First-principles data

PBE0 predicts that rhombohedral boron subphosphide (R$\bar{3}$m, No. 166) has a theoretical direct gap E$_g$^dir of 4.20 eV.
G0W0@HSE06 gives wolframite-type MgWO4 (P2/c) (on the r2SCAN structure) a theoretical direct gap E$_g$^dir of 5.78 eV. In the lab, it shows a band gap of 4.06 eV (wolframite, monoclinic).
LC-ωPBE gives Sr2CaWO6 (P21/c) (on the r2SCAN structure) a theoretical direct gap E$_g$^dir of 10.21 eV. As measured, it has a band gap of 3.6 eV (powder, diffuse reflectance).
CAM-B3LYP gives CsCl-type caesium auride (on the r2SCAN structure) a theoretical direct gap E$_g$^dir of 4.10 eV.
HSEsol gives pyrite-type manganese diselenide a theoretical direct gap E$_g$^dir of 1.84 eV.
DFT (r2SCAN) gives CdI2-type germanium(II) iodide a theoretical direct gap E$_g$^dir of 2.39 eV. In experiments on it, the band gap is 2.59 eV (optical measurement).
r2SCAN0 predicts that cubic DyGG (Ia$\bar{3}$d, No. 230) (remark: 4f levels left out) has a theoretical direct gap E$_g$^dir of 6.60 eV.
PBE0 gives chalcopyrite cadmium tin diphosphide a theoretical direct gap E$_g$^dir of 1.78 eV. In the lab, it shows a band gap of 1.17 eV (chalcopyrite, 298 K, direct).
PBE0 predicts that zinc blende gallium(III) antimonide (F$\bar{4}$3m, No. 216) has a theoretical direct gap E$_g$^dir of 1.34 eV. When GaSb (F-43m) is measured, the band gap is 0.7 eV (sphalerite).
LAK predicts that tetragonal europium(III) vanadate (I4$_1$/amd, No. 141) (on the r2SCAN structure) has a theoretical direct gap E$_g$^dir of 0.59 eV.
hybrid DFT (HSE06) predicts that NaSc(SeO3)2 (Pnma) has a theoretical direct gap E$_g$^dir of 5.53 eV. Experiment gives it an optical gap of 5.5 eV (298 K, UV-vis diffuse reflectance).
PBE+U gives CrCl3 (C2/m) a theoretical direct gap E$_g$^dir of 2.31 eV. Measurements on CrCl3 (C2/m) find an optical gap of 3.1 eV (monoclinic layered, optical transmission).
PBE0 gives β-SrCN2 (R-3m) a theoretical direct gap E$_g$^dir of 6.09 eV.
r2SCAN+U predicts that magnetoplumbite-type BaM has a theoretical direct gap E$_g$^dir of 2.19 eV.
hybrid DFT (HSE06) predicts that KAg2PS4 (I-42m) has a theoretical direct gap E$_g$^dir of 3.06 eV.
PBE0 predicts that orthorhombic Sb2Se3 (Pnma) has a theoretical direct gap E$_g$^dir of 2.14 eV. In the lab, it shows a smallest direct gap of 1.22 eV.
r2SCAN+rVV10 predicts that trirutile nickel tantalate has a theoretical direct gap E$_g$^dir of 2.76 eV.
DFT (LDA) gives wurtz-kesterite SnZnLi$_2$Se$_4$ a theoretical direct gap E$_g$^dir of 1.52 eV. In experiments on it, the band gap is 2.0 eV (powder, diffuse reflectance).
PBE+D3 gives monoclinic In$_2$Na$_2$GeSe$_6$ (Cc, No. 9) a theoretical direct gap E$_g$^dir of 1.36 eV. In experiments on it, the band gap is 2.47 eV (monoclinic).
revPBE+D3 predicts that monoclinic potassium metasilicate (P2$_1$/c, No. 14) has a theoretical direct gap E$_g$^dir of 4.17 eV.
HSEsol gives galenobismutite (Bi$_2$PbS$_4$) a theoretical direct gap E$_g$^dir of 1.55 eV.
DD-RSH-CAM predicts that zircon-type neodymium orthovanadate (on the r2SCAN structure) (remark: 4f levels left out) has a theoretical direct gap E$_g$^dir of 6.21 eV. When it is measured, the band gap is 3.72 eV (optical absorption).
B3LYP predicts that tetragonal barium copper sulfide fluoride (P4/nmm, No. 129) has a theoretical direct gap E$_g$^dir of 3.18 eV. When it is measured, the band gap is 3.2 eV (P4/nmm, 298 K, bulk, undoped).
B3LYP predicts that BaLa2In2S7 (Pbam) (on the r2SCAN structure) has a theoretical direct gap E$_g$^dir of 2.59 eV.